We ran PET-MAD-S 1.6 (machine-learned potential) on TiSi3C4 (space group R3m) and found that its min. optical phonon freq. at Γ (imag. as negative) is 136.4 cm-1, its κl,avg (300 K) is 175.6 W/mK, its κph(300 K) perpendicular to the c axis is 222.6 W/mK and its lattice thermal conductivity (κxx + κyy + κzz)/3 at 300 K with one isotope per element is 201.6 W/mK.
We ran MACE-MPA-0 (machine-learned potential) on Si (space group #206) (uniaxially strained by +3% along [001]) and found that its volume per atom is 19 Å^3/atom. In the lab, unstrained Si (Ia-3) shows a volume of 18.26 Å³/atom (diffraction).
When ZnCd4S4Te (space group #82) is calculated with mBEEF, the effective mass of electrons is 0.16 mₑ.
We ran DFT-PBEsol on InAl2N3 (space group P3m1) (+3% uniaxial strain along [0001]) and found that its strain energy is 11.18 meV per atom and its uniaxial stress (tension positive) is 10.12 GPa.